First-principles data

Q: What does PBEsol give for CsRbI2 (P-3m1)?
A: The volume is 52 Å³ per atom.

Q: What does PBEsol give for Zr3Ti3C2N4 (Cm) (+1% uniaxial strain along [010])?
A: The volume is 11 Å³ per atom.

Task: estimate the PBE result for Au2CuGe3 (P-3m1) (+0.75% biaxial strain in the (0001) plane).
Answer: volume 19 Å³ per atom

Q: What does revPBE+D3 give for sulfur (P3121) (+0.75% biaxial strain in the (0001) plane)?
A: The volume is 26 Å³ per atom.
Experimentally, unstrained S (Fddd) has a volume of 25.52 Å³/atom (diffraction).

Task: estimate the PBEsol result for Mn2AuZn (P4/mmm).
Answer: volume 14 Å³ per atom

Task: estimate the PET-OMAD-S (machine-learned potential) result for Sc2AlN3 (C2/m).
Answer: volume 10 Å³ per atom

Q: What does r²SCAN give for Y2VN2O2 (P-6m2) (at 2.5 GPa)?
A: The volume is 13 Å³ per atom.

Q: What does PBEsol give for NiCu8Sb3 (I-4m2) (-1% uniaxial strain along [001])?
A: The volume is 14 Å³ per atom.

Task: estimate the PBEsol result for PtPdSi2 (Pmn21) (+1.2% uniaxial strain along [100]).
Answer: volume 15 Å³ per atom

Q: What does PBE give for Cs2Rb2Cl3Br (P4mm) (+0.8% biaxial strain in the (100) plane)?
A: The volume is 36 Å³ per atom.

Task: estimate the PET-OMAD-S (machine-learned potential) result for Sr2Zr2Sb3Cl3 (Amm2).
Answer: volume 29 Å³ per atom

Q: What does r²SCAN give for Pb3ZrTi2O9 (Pmm2) (+2% biaxial strain in the (001) plane)?
A: The volume is 14 Å³ per atom.